Computed values

* normal spinel dimagnesium titanate (No. 227): r2SCAN volume 10.5 Å³/atom
* As4Ga2Sr3 (No. 15): LDA volume 25.4 Å³/atom
* Nd2Zn15Ge2 (R-3m): PBEsol volume 16.0 Å³/atom [experiment: volume = 16.53 Å³/atom (diffraction)]
* Dy3Sb2Se (No. 71): r2SCAN+rVV10 volume 27.2 Å³/atom
* MgO3Zn2 (No. 36): r2SCAN+rVV10 volume 11.7 Å³/atom
* CdHg2MgS4 (No. 121): HSEsol volume 24.2 Å³/atom
* As4BeSn2Zn (No. 82): r2SCAN+rVV10 volume 23.4 Å³/atom
* BN2Zr4 (No. 65): r2SCAN volume 14.6 Å³/atom
* Y2CuSi (Amm2): r2SCAN+rVV10 volume 22.0 Å³/atom
* ζ′-Ag2Ga: r2SCAN volume 16.8 Å³/atom
* CsYCdSe3 (Cmcm): r2SCAN+rVV10 volume 31.1 Å³/atom [experiment: volume = 30.91 Å³/atom (153 K, diffraction)]
* ZnPSeS2 (C2/m): HSE06+D3 volume 20.0 Å³/atom